DFT results

formula, symmetry, experimental value, method, remark, calculated VBM–CBM gap [eV]
Tl3LaSc2Te6, C2/m, -, r2SCAN+rVV10, -, 0.6
Ag2AuCl6Pd, P1, -, HSE06, -, 1.4
GeSe5Sr2Y, Cmc21, -, HSE06, -, 0.0
Cl9TaTe, P-1, -, r2SCAN+rVV10, -, 2.9
GeHf3N, Cmcm, -, r2SCAN, -, 0.0
GaRbS2, C2/c, -, HSE06, -, 3.9
As6Ba3Pa2Pu, C2/m, -, HSE06, -, 0.0
La6RuSe5, C2/m, -, HSE06, -, 0.0
Se2Si, P21/c, Se2Si (phase not stated): band gap 2.4 eV, HSE06, -, 3.1
HfRu2Ta, Fm-3m, -, r2SCAN, -, 0.0
As2Ru2Sr, I4/mmm, "band gap 0 eV (a metal, no gap)", HSE06, -, 0.0
CuRbSe4, P212121, -, HSE06, -, 1.8
HoTe2Tl, R-3m, -, r2SCAN+rVV10, 4f levels left out, 0.7
Au2NaTe2Tl, P-3m1, -, r2SCAN+rVV10, -, 0.0
AlBr3, P21/c, -, HSE06, -, 5.2
Ba5In2Zn, Pbam, -, r2SCAN, -, 0.0
AsCs2Li, Cmcm, -, HSE06, -, 1.5
AsPdY, P-62m, -, HSE06, -, 0.0
C10H12Br6N4O, Fdd2, -, HSE06, -, 4.5
Ag2CuSbTe4, I-42m, -, HSE06, -, 0.0
N6Ra3U2, I4/mmm, -, r2SCAN, -, 0.0
BaPdSi, P21/c, -, HSE06, -, 0.0
RbCuPdF5, Imma, -, HSE06, -, 2.3
RbInO, Cmcm, -, HSE06, -, 0.0
PdS6Ti3, R-3, -, HSE06, -, 0.0
Br3CaO4Sb3, I4mm, -, HSE06, -, 1.7
GaMg3Sn2, C2/c, -, r2SCAN, -, 0.0
Cl3CsTl, I4/m, Cl3CsTl (perovskite): optical gap 2.5 eV (approximate value), HSE06, -, 1.8
ZrBr4, C2/c, -, HSE06, -, 3.6
GeTe, Pnma, "GeTe (distorted rock salt, R3m): band gap 0.6 eV", HSE06, -, 0.5
FeGa6La2, Fm-3m, -, r2SCAN, -, 0.0
Bi6O12W, R-3, -, GW (G0W0 from r2SCAN), -, 3.6